Measurements on YNbO4 (monoclinic fergusonite, C2/c) at ambient pressure find a band gap of 4.56 eV (powder, 300 K, diffuse reflectance).
Q: What does PBE give for tetragonal YNbO₄ (yttrium niobate) (P4̄m2, No. 115) (pressurized to 12 GPa)?
A: The computed lowest direct band-gap energy E_dir is 2.159 eV.

Q: What does PBEsol give for tetragonal InPbO₂ (P4/mmm, No. 123)?
A: The computed E_gap is 0.00 eV.

Q: What does WC give for rhombohedral AuInO₂ (R3̄m, No. 166)?
A: The mean density of states in a window of roughly ±0.2 eV centred on EF is 0.178 states/eV per atom and the average Fermi velocity is 1.871 10⁵ m/s.

Q: What does SCAN give for Cu4InBi (P-6m2) (remark: doubtful: it includes the strain energy of another functional's geometry)?
A: The heat of formation is 0.28 eV atom⁻¹.

Task: estimate the PBE result for MoPtNi (Imm2).
Answer: cell volume per atom 14.0 Å3/atom

Task: estimate the PBEsol result for monoclinic Mg₄GeSnO₈ (P2/m, No. 10).
Answer: reciprocal of the direction-averaged inverse hole effective mass 1.704 m_e, shear modulus (VRH average) 90.70 GPa, Young's modulus (Voigt–Reuss–Hill average) 224.6 GPa, VRH Poisson's ratio 0.238 and polycrystalline P-wave velocity 7.472 km/s

Task: estimate the LDA result for InGaAl2O6 (R3) (+3% uniaxial strain along [11-20], other dimensions held) (remark: doubtful).
Answer: reciprocal of the direction-averaged inverse hole effective mass 1.653 m_e

Task: estimate the PBE result for hexagonal diamond tin (P6₃/mmc, No. 194).
Answer: mean density of states in a window of roughly ±0.2 eV centred on EF 0.053 states/eV per atom

Q: What does PET-OMat-S+D3(BJ) (machine-learned potential) give for alpha-quartz SiO2 (P3221) (+2% biaxial strain in the (0001) plane)?
A: The total energy per atom referenced to zero strain is 2.916 meV/atom and the average in-plane normal stress (+ tensile, − compressive) is 1.810 GPa.

Task: estimate the MACE-MPA-0 (machine-learned potential) result for YHfZr3AlN2 (P3m1) (at 15 GPa).
Answer: cell volume per atom 16.1 Å3/atom

Task: estimate the PBE result for PbSiGe2 (P3m1).
Answer: length of lattice vector a 4.220 Å, c 21.22 Å, density ρ 5.793 g/cm^3, average distance from each atom to its closest neighbor 2.551 Å, distance from germanium to the closest atom in its first coordination shell 2.415 Å and longest Ge bond length in the first coordination shell 2.795 Å

Task: estimate the SevenNet-0 (machine-learned potential) result for trigonal InGaAl₂N₄ (P3m1, No. 156).
Answer: cell volume per atom 12.2 Å3/atom

Q: What does PBEsol give for tetragonal BaCrO₂ (P4/mmm, No. 123) (under biaxial strain of -2% in the (001) plane)?
A: The net magnetization is 0.00 μ_B/atom.

Q: What does LDA give for tetragonal Na₂MnF₄ (I4/mmm, No. 139)?
A: The cell volume per atom is 13.5 Å3/atom.

Task: estimate the BLYP result for orthorhombic CoCu₃ (Cmmm, No. 65) (+3% strain along the [100] axis, no transverse cell relaxation).
Answer: mean density of states in a window of roughly ±0.2 eV centred on EF 0.686 states/eV per atom, average Fermi velocity 3.447 10⁵ m/s, spin polarization near the Fermi level -52.15 % and largest local magnetic moment (spin contribution) 1.370 Bohr magnetons

Task: estimate the r²SCAN result for tetragonal Ca₂NbSnO₆ (I4/m, No. 87) (pressurized to 7.5 GPa).
Answer: cell volume per atom 12.2 Å3/atom

Experimentally, YPt3 (Pm-3m) has a volume of 16.84 Å³/atom (diffraction).
Q: What does PBEsol give for L12 YPt3 (Pm-3m)?
A: The cell volume per atom is 16.8 Å3/atom.

In the lab, C (diamond, Fd-3m) shows a band gap of 5.48 eV (CVD).
Task: estimate the LDA result for BC8 carbon.
Answer: computed E_gap 2.36 eV

Q: What does PBE0@PBE give for rhombohedral Li₂NbBiO₆ (R3, No. 146) (under biaxial strain of -1% in the (0001) plane)?
A: The computed lowest direct band-gap energy E_dir is 3.746 eV.

Task: estimate the PET-OMat-S (machine-learned potential) result for orthorhombic Ti₃CN₂ (Cmmm, No. 65).
Answer: cell volume per atom 9.8 Å3/atom

Q: What does SevenNet-0 (machine-learned potential) give for trigonal Ca₂PbF₆ (P3̄m1, No. 164) (under biaxial strain of +0.5% in the (112̄0) plane)?
A: The total energy per atom referenced to zero strain is 0.242 meV/atom and the average in-plane normal stress (+ tensile, − compressive) is 0.506 GPa.

Q: What does LDA give for Au4O3S3 (C2) (+2% biaxial strain in the (001) plane)?
A: The length of lattice vector a is 11.05 Å, the unit-cell parameter b is 4.586 Å, the c is 8.395 Å, the density ρ is 9.315 g/cm^3, the average distance from each atom to its closest neighbor is 2.107 Å and the distance from gold to the closest atom in its first coordination shell is 2.005 Å.

Task: estimate the rev-vdW-DF2 result for Ni2OSI2 (Pmm2).
Answer: heat of formation -0.44 eV atom⁻¹

Task: estimate the r2SCAN+rVV10 result for cubic zirconia (pressurized to 9 GPa).
Answer: reciprocal of the direction-averaged inverse hole effective mass 0.702 m_e